DFT results

## TaIr2WO8 in Cmm2
r2SCAN results
calculated band gap: 0.00 eV

## ordered Zr$_{0.5}$Ti$_{0.5}$O$_2$ in P-4m2, tetragonal
HSE06 results
calculated band gap: 3.84 eV
experiment: Zr0.5Ti0.5O2 (alloy, Pbcn): band gap 3.65 eV (diffuse reflectance at room temperature)